Computed values

formula & space group & case & theory & remark & result & experiment \\
\hline
NbMo$_{2}$WSe$_{8}$ & No. 25 & -1.5% biaxial strain in the (010) plane & GFN1-xTB (tight binding) & doubtful: it relaxed to a cell whose proportions differ from the given one's by over 8% & volume 18.4 Å³/atom & - \\
CdHgS2 & P3m1 & on the lattice of CdHgSe2 & WC & - & calculated band gap 0.00 eV & - \\
WMoS$_{2}$Se$_{2}$ & - & isolated sheet, +3.2% biaxial strain in its plane & PBE+rVV10L & doubtful & electron affinity 4.23 eV & - \\
zinc-blende MgTe & - & at 3 GPa & GGA-PBEsol & - & volume 31.1 Å³/atom & MgTe (P63mc) at ambient pressure: volume 32.42 Å³/atom (diffraction) \\
WMoS$_{3}$Se & No. 156 & - & GFN1-xTB (tight binding) & doubtful: it relaxed to a cell whose proportions differ from the given one's by over 8% & volume 17.7 Å³/atom & - \\
cubic GaSb & - & -3% biaxial strain in the (111) plane & GGA-PBE & - & lattice constant a 6.120 Å; density 5.555 g/cm³; mean distance to the nearest neighbour 2.640 Å; shortest distance from Ga to its first shell of neighbours 2.640 Å; longest distance from Ga to its first shell of neighbours 2.683 Å; strain normal to the (111) plane 1.397 % & unstrained GaSb (F-43m): density 5.613 g/cm³ (300 K); unstrained GaSb (zincblende, F-43m): a = 6.13 Å \\
InBNSb & P3m1 & +2.4% biaxial strain in the (0001) plane & r²SCAN & - & calculated band gap 0.00 eV & - \\
PbTe & No. 63 & - & MACE-MPA-0 (machine-learned potential) & - & formation energy -0.40 eV/atom & PbTe (Fm-3m): formation enthalpy -70.6 kJ/mol (at 298 K) \\
Ge$_{3}$Si$_{5}$ & No. 156 & +3.38% shear strain between [1-100] and [0001] & GW (G₀W₀@PBE) & - & calculated smallest direct gap 1.095 eV & - \\
Ca$_{2}$HfSnO$_{6}$ & No. 87 & - & GGA-PBE & doubtful & hole mass (harmonic mean over directions) 1.605 m_e & - \\
Zr$_{4}$Mn$_{2}$C & No. 227 & - & GGA-PBE & - & formation energy -0.26 eV/atom & - \\
AgCu2Al & Imm2 & -0.8% uniaxial strain along [001] & GGA-PBE & - & density of states within about 0.4 eV of the Fermi level 0.285 states/eV per atom & - \\